At the PBEsol level, ordered Ga1.5Al1.5AsN2 (Cm) shows a formation enthalpy of -0.7 eV/atom.

At the LDA level, ordered ScGa0.5Al0.5O3 (R3) shows a formation enthalpy of -3.4 eV/atom.

At the MACE-MPA-0 (machine-learned potential) level, MgZnSi2Sb4 (I-4) shows a formation enthalpy of 0.0 eV/atom.

According to vdW-DF-C09, Ag9Au5 (P3m1) has a formation enthalpy of 0.0 eV/atom.

Experimentally, BiI (C2/m) has a formation enthalpy of -13.33 kcal/mol, or -0.289 eV/atom (298 K). According to AM05, β-BiI (C2/m) (started as C2/m (form 1)) (remark: doubtful: it includes the strain energy of another functional's geometry) has a formation enthalpy of -0.4 eV/atom.

According to PBEsol, KSbP2 (Fd-3m) has a formation enthalpy of 0.7 eV/atom.

According to BLYP, La3Ni2 (R-3) has a formation enthalpy of -0.2 eV/atom.

At the BLYP level, CoNi (Imma) (remark: doubtful: it includes the strain energy of another functional's geometry) shows a formation enthalpy of 0.1 eV/atom.

According to PBE, a two-dimensional (2D) nanosheet of ordered HfS0.5Se1.5 has a formation enthalpy of -1.4 eV/atom.

In the lab, CsPbI3 (Pnma) shows a formation enthalpy of -538.9 kJ/mol (solution calorimetry in DMSO). According to PBE, alpha-cesium lead iodide (remark: doubtful: it includes the strain energy of another functional's geometry) has a formation enthalpy of -1.1 eV/atom.

At the rev-vdW-DF2 level, ordered Hg0.5Zn0.5Se (P-3m1) shows a formation enthalpy of -0.3 eV/atom.

At the SevenNet-l3i5 (machine-learned potential) level, Au2Zr (I4/mmm) shows a formation enthalpy of -0.6 eV/atom.

At the PBE+U level, MnCr4O7 (Cc) shows a formation enthalpy of -2.0 eV/atom.

According to optB88-vdW, C4GePb5 (R3m) (remark: doubtful: it includes the strain energy of another functional's geometry) has a formation enthalpy of 1.3 eV/atom.

At the rev-vdW-DF2 level, CSiSnTa (P3m1) shows a formation enthalpy of 0.6 eV/atom.

According to PET-OMAD-S (machine-learned potential), a two-dimensional (2D) nanosheet of MoReSe4 has a formation enthalpy of -0.4 eV/atom.